Q: What does DFT-r2SCAN give for HfMgO6Sc2 [R-3, No. 148] (remark: without LO-TO splitting)?
A: The ω_max(Γ) is 665 cm-1.

Q: What does DFT-HSE06 give for CuSbSn [P4/nmm, No. 129] (remark: doubtful)?
A: The density of states within about 0.2 eV of the Fermi energy is 0.216 states/eV per atom.

Task: estimate the r²SCAN+rVV10 result for AlN7Sc6 [Immm, No. 71].
Answer: hole effective mass (harmonic mean over directions) 0.370 m0

Q: What does HISS give for CFe2Ga2Y [P4/mmm, No. 123]?
A: The volume is 13 Å^3/atom.

Task: estimate the PET-OMat-S (machine-learned potential) result for Rh2Ta [Cmmm, No. 65] (remark: without LO-TO splitting).
Answer: ω_max(Γ) 222 cm-1

Q: What does DFT-HSE06 give for BrCl3PdTl2 [Amm2, No. 38] (uniaxial [001] strain of +1.6%)?
A: The theoretical band gap is 2.0 eV.

Task: estimate the PET-OMAD-S (machine-learned potential) result for CaZn2As2 [P-3m1].
Answer: volume 20 Å^3/atom
In the lab, it shows a volume of 21.03 Å³/atom (diffraction).

Task: estimate the DFT-PBEsol result for C2In2MoZr3 [P3m1, No. 156].
Answer: density of states within about 0.2 eV of the Fermi energy 0.337 states/eV per atom, arithmetic mean of the Voigt and Reuss shear moduli 91.77 GPa, E_VRH 226.1 GPa, C11 264.1 GPa, C12 66.26 GPa and C13 89.09 GPa

Task: estimate the rVV10 result for AsScSeTe2 [R-3m] (remark: without LO-TO splitting).
Answer: ω_max(Γ) 235 cm-1

Task: estimate the PET-MAD-S 1.6 (machine-learned potential) result for Cl6FrPt [R-3m, No. 166].
Answer: formation energy -1.0 eV atom⁻¹

Q: What does GFN1-xTB (tight binding) give for ordered Sn0.25Si0.75 [Cmcm, No. 63]?
A: The volume is 24 Å^3/atom.

Task: estimate the DFT-HSE06 result for BGa3P3Sb [Amm2, No. 38].
Answer: formation energy -0.3 eV atom⁻¹